| compound | symmetry | case | theory | remark | theoretical band gap [eV] | experiment |
|---|---|---|---|---|---|---|
| Si₂CGe | Pmm2, no. 25 | - | r2SCAN+rVV10 | - | 0.00 | - |
| Fe₂AlB₂ MAB phase | - | +1.6% equibiaxial strain in (001) | PBEsol | - | 0.00 | unstrained Fe2AlB2 (Cmmm): band gap 0 eV (metallic, no gap) |
| Ge₂Sb₂Se₅ | Cm, no. 8 | +0.8% equibiaxial strain in (010) | HSEsol | - | 0.24 | - |
| GdHgTl | P6₃/mmc, no. 194 | - | PBEsol | - | 0.00 | - |
| thortveitite-type indium disilicate | - | +2% equibiaxial strain in (001) | PBE | - | 2.77 | - |
| ordered AlP₀.₅As₀.₅ | R3m, no. 160 | -1.2% equibiaxial strain in (11-20) | PBE0@PBE | - | 2.55 | - |
| bismuth pentafluoride | I4/m, no. 87 | - | HSE06@PBE | - | 4.08 | - |
| Ge3Si | P-4m2 | - | HSEsol | - | 0.71 | - |
| Mg₂AsI | R3m, no. 160 | -3% equibiaxial strain in (0001) | r2SCAN+D3(BJ) | - | 1.30 | - |
| TaW₂MoN₄ | P-3m1, no. 164 | -2.4% equibiaxial strain in (0001) | rSCAN | - | 0.00 | - |
| LuAlO3 | P63/mmc | -1% biaxial strain in the (10-10) plane | r2SCAN | - | 4.21 | - |
| TiMo₂TaS₈ | Pmm2, no. 25 | - | rVV10 | - | 0.00 | - |
| ScTi₆Sn₆ | P6/mmm, no. 191 | - | r2SCAN | - | 0.00 | - |
| HfVPtTe₆ | P3m1, no. 156 | - | PBE+D3(BJ) | - | 0.00 | - |
| HgSnCO | R3m, no. 160 | - | RPBE | - | 0.00 | - |
| manganese | Im-3m, no. 229 | at 9 GPa | PBEsol | - | 0.00 | Mn (phase not stated) at ambient pressure: band gap 0 eV (a metal, no gap) |
| CdHgSSe | R3m, no. 160 | -1.5% equibiaxial strain in (0001) | vdW-DF-cx | doubtful: so small a gap may close between the k-points | 0.02 | - |
| Sc₂GaAlO₆ | P-6m2, no. 187 | uniaxial strain ∥ [0001]: -0.8% | HSE06 | - | 5.05 | - |
| HgSnSeTe | P4/mmm | - | PBE | - | 0.00 | - |
| PdPt₃SiGe₃ | Pm, no. 6 | +1.6% equibiaxial strain in (010) | PBEsol | - | 0.00 | - |
| Y5Si3Ge | P63/mcm | - | LDA | - | 0.00 | - |
| Ti₃TaSi₂Ge₂ | Pmmm, no. 47 | - | PBEsol | - | 0.00 | - |
| ordered Ta₀.₄Nb₀.₆N | C2/m, no. 12 | - | PBEsol | - | 0.00 | - |
| Al₃B₅N₈ | Pm, no. 6 | - | HSE06 | - | 2.67 | - |